Simulation summary

Co2BaO3 (P2/m) was studied in r2SCAN meta-GGA, where its volume equals 15 Å³/atom.

Within r2SCAN meta-GGA, TaPd (P4/nmm) is found to have a volume of 16 Å³/atom.

Within r2SCAN meta-GGA, AuScBaS3 (Cmcm) is found to have a volume of 23 Å³/atom.

In experiments on BiVO4 (Pbcn), the volume is 13.51 Å³/atom (diffraction). tetragonal scheelite bismuth orthovanadate (I41/a) was studied in vdW-DF3-opt1, where its volume equals 13 Å³/atom.

Within PET-OMAD-S+D3(BJ) (machine-learned potential), Ca3Mg6SbP2As3 (P31m) is found to have a volume of 22 Å³/atom.

Hf2Ti4SiGeO16 (Immm) was studied in DFT (PBEsol), where its volume equals 10 Å³/atom.

AgScSrTe2Se (Cmc21) was studied in DFT (PBEsol), where its volume equals 27 Å³/atom.

cadmium hafnate (Pnma) was studied in DFT (PBEsol), where its volume equals 12 Å³/atom.

HfZnMgO4 (Cm) was studied in HSE06 hybrid DFT, where its volume equals 13 Å³/atom.

Within r2SCAN meta-GGA, SnPb5S6 (C2/m) is found to have a volume of 26 Å³/atom.

Within PET-OMat-S (machine-learned potential), ReLaK2N4 (I-4) (remark: doubtful: it relaxed to a cell whose proportions differ from the given one's by over 8%) is found to have a volume of 21 Å³/atom.

Au3AgSn3 (R-3) was studied in DFT (PBEsol), where its volume equals 23 Å³/atom.

Within HSE06 hybrid DFT, ZnBeGe2N4 (Ama2) is found to have a volume of 10 Å³/atom.

ordered Hg0.75Zn0.25Se (I-42m) was studied in Stillinger-Weber (force field), where its volume equals 27 Å³/atom.

Mo3Ti (Immm) was studied in r²SCAN+SOC, where its volume equals 16 Å³/atom.

CoTiGe2 (P4/nmm) was studied in r2SCAN meta-GGA, where its volume equals 14 Å³/atom.

Ag3Cs3As2 (R-3m) was studied in r2SCAN meta-GGA, where its volume equals 33 Å³/atom.

SnZn2S4 (P-42m) was studied in r2SCAN meta-GGA, where its volume equals 22 Å³/atom.

Within DFT (PBEsol), Pb3Fe2V (Cmmm) is found to have a volume of 20 Å³/atom.

Within PET-MAD-S 1.6 (machine-learned potential), Cd3PbSe3S (Cm) is found to have a volume of 29 Å³/atom.

Within PET-OMat-S (machine-learned potential), Cs3Rb2AuBi2 (R-3m) is found to have a volume of 47 Å³/atom.

InGaAs2 (P4/mmm) was studied in DFT (PBEsol), where its volume equals 21 Å³/atom.

Within BEEF-vdW, PdIrLa (Imma) is found to have a volume of 20 Å³/atom.

CdAlAg10 (C2/m) was studied in r2SCAN meta-GGA, where its volume equals 17 Å³/atom.